{"formula": "trigonal GaB3As3Bi", "sg": "#156", "xc": "LDA", "remark": "without LO-TO splitting", "highest optical phonon frequency at Γ [cm-1]": 663}
{"formula": "rock-salt scandium monosulfide", "case": "-2.25% uniaxial strain along [001]", "xc": "LAK", "volume [Å³ per atom]": 17.9, "measured": "unstrained ScS (Fm-3m): volume = 17.23 Å³/atom (diffraction)"}
{"formula": "triclinic Ag2Hg2Sc2TeS5", "sg": "#1", "xc": "r²SCAN", "theoretical energy band gap [eV]": 1.05}
{"formula": "tetragonal BeMg3O4", "sg": "#121", "xc": "PBEsol", "static dielectric constant": 6.8}
{"formula": "rhombohedral LaBiGa2O6", "sg": "#146", "xc": "r2SCAN+D3(BJ)-ATM", "static dielectric constant": 40.8}
{"formula": "inverse Heusler Co2NiGa", "xc": "PET-OMat-S (machine-learned potential)", "remark": "without LO-TO splitting", "highest optical phonon frequency at Γ [cm-1]": 241}
{"formula": "Li2CaPbBr6", "sg": "R3", "xc": "PET-OMAD-S (machine-learned potential)", "C44 [GPa]": 10.51, "Poisson's ratio (Voigt–Reuss–Hill average)": 0.315, "polycrystalline longitudinal sound velocity [km s⁻¹]": 2.773, "transverse wave speed c_T in a polycrystalline solid [km s⁻¹]": 1.440, "Θ_D (elastic) [K]": 158.4}
{"formula": "tetragonal InGa2P2As", "sg": "#119", "case": "at 1.5 GPa", "xc": "HSE06", "theoretical energy band gap [eV]": 1.72}
{"formula": "Cs2Sn2Br3Cl2I", "sg": "Amm2", "xc": "PBEsol", "theoretical energy band gap [eV]": 0.46}
{"formula": "trigonal K3ClBr2", "sg": "#164", "xc": "HSE06", "mass density [g/cc]": 2.453, "mean nearest-neighbour distance [angstrom]": 3.263, "a-axis lattice constant [angstrom]": 4.635, "lattice parameter c [angstrom]": 11.37, "average of the 6 shortest interatomic distances from the K site [angstrom]": 3.280}
{"formula": "rhombohedral Sn3PbSi", "sg": "#160", "xc": "r²SCAN", "mass density [g/cc]": 5.918, "mean nearest-neighbour distance [angstrom]": 2.732, "a-axis lattice constant [angstrom]": 4.529, "lattice parameter c [angstrom]": 56.07, "average of the 4 shortest interatomic distances from the Pb site [angstrom]": 2.835}
{"formula": "orthorhombic KRbCrH5", "sg": "#47", "xc": "r2SCAN+SOC", "remark": "not the ground state", "maximum local spin moment [μB]": 2.991, "largest orbital moment magnitude on any atom [μB]": 0.013}
{"formula": "tetragonal Ti2Au", "sg": "#139", "xc": "HSE06", "remark": "without LO-TO splitting", "highest optical phonon frequency at Γ [cm-1]": 317}
{"formula": "monoclinic AlB3N4", "sg": "#8", "case": "+0.8% uniaxial strain along [100]", "xc": "GFN1-xTB (tight binding)", "remark": "doubtful: it relaxed to a cell whose proportions differ from the given one's by over 8%", "volume [Å³ per atom]": 9.5}
{"formula": "cubic Cu6In2N", "sg": "#225", "xc": "HISS", "softest optical mode frequency at q = 0 (negative if unstable) [cm-1]": 53.40}
{"formula": "rhombohedral Ir2CuAl4", "sg": "#166", "xc": "HSE06", "theoretical energy band gap [eV]": 0.00}
{"formula": "tetragonal Ba10CaLa", "sg": "#139", "case": "+2% biaxial strain in the (100) plane, other dimensions held", "xc": "HSE06", "theoretical energy band gap [eV]": 0.00}
{"formula": "monoclinic Au2Te2S", "sg": "#12", "xc": "r²SCAN", "volume [Å³ per atom]": 28.5}
{"formula": "orthorhombic Zr3HfCN3", "sg": "#38", "xc": "HSE06", "remark": "doubtful: the k-mesh, or the interpolation on it, may be too coarse", "DOS within ~0.2 eV of E_F [states/eV per atom]": 0.244}
{"formula": "tetragonal Al4NP2As", "sg": "#115", "xc": "LAK", "volume [Å³ per atom]": 18.2}
{"formula": "orthorhombic Mg4SSe2Te", "sg": "#25", "xc": "WC", "softest optical mode frequency at q = 0 (negative if unstable) [cm-1]": 49.09}
{"formula": "Hg4SSe2Te", "sg": "C2/m", "xc": "r²SCAN", "remark": "without LO-TO splitting", "highest optical phonon frequency at Γ [cm-1]": 172}
{"formula": "trigonal SrCo2P2", "sg": "#154", "xc": "HSE06", "theoretical energy band gap [eV]": 0.74}
{"formula": "tetragonal ZrNbN2", "sg": "#123", "xc": "PBEsol", "softest optical mode frequency at q = 0 (negative if unstable) [cm-1]": 160.5}
{"formula": "tetragonal Cs4TlCl5", "sg": "#79", "case": "+1.2% uniaxial strain along [100]", "xc": "PBEsol", "remark": "without LO-TO splitting", "highest optical phonon frequency at Γ [cm-1]": 124}
{"formula": "MnFeCo2Ni6", "sg": "Pm", "xc": "HSE06", "remark": "doubtful: the cell isn't fully relaxed", "theoretical energy band gap [eV]": 0.00}
{"formula": "stannite-type Cu2HgSiTe4", "case": "+1% biaxial strain in the (110) plane", "xc": "r²SCAN", "E_strain [meV/atom]": 1.702, "average in-plane stress (σ_xx + σ_yy)/2 (tensile > 0) [GPa]": 0.971}
{"formula": "tetragonal BaMnGe", "sg": "#129", "xc": "r²SCAN", "remark": "doubtful: it relaxed to a cell whose proportions differ from the given one's by over 8%", "DOS within ~0.2 eV of E_F [states/eV per atom]": 0.549, "electron spin polarization in an energy window around E_F [%]": 6.26, "maximum local spin moment [μB]": 4.166, "measured": "ordered moment = 3.7 μB (powder, for Mn, neutron diffraction)"}
{"formula": "rhombohedral Mo3AsP2", "sg": "#155", "xc": "PBEsol", "DOS within ~0.4 eV of E_F [states/eV per atom]": 0.427, "modulus of rigidity (Hill average) [GPa]": 131.9, "VRH Young's modulus [GPa]": 331.0, "highest Γ-point phonon frequency of the simulation cell [cm-1]": 385.6, "E_mix (ref. MoP and MoAs, both P-6m2) [meV/atom]": 19.02, "Poisson's ratio (Voigt–Reuss–Hill average)": 0.255}
{"formula": "trigonal Ga5AlN2P4", "sg": "#156", "case": "+0.8% biaxial strain in the (11-20) plane", "xc": "r²SCAN", "theoretical energy band gap [eV]": 0.00}
{"formula": "orthorhombic Cu2CdSnS2Se2", "sg": "#42", "xc": "PBEsol", "modulus of rigidity (Hill average) [GPa]": 23.17, "VRH Young's modulus [GPa]": 62.44, "Poisson's ratio (Voigt–Reuss–Hill average)": 0.348, "polycrystalline longitudinal sound velocity [km s⁻¹]": 4.285, "transverse wave speed c_T in a polycrystalline solid [km s⁻¹]": 2.070, "Θ_D (elastic) [K]": 246.2}
{"formula": "hexagonal NaScCdH6", "sg": "#174", "xc": "BLYP", "volume [Å³ per atom]": 10.8}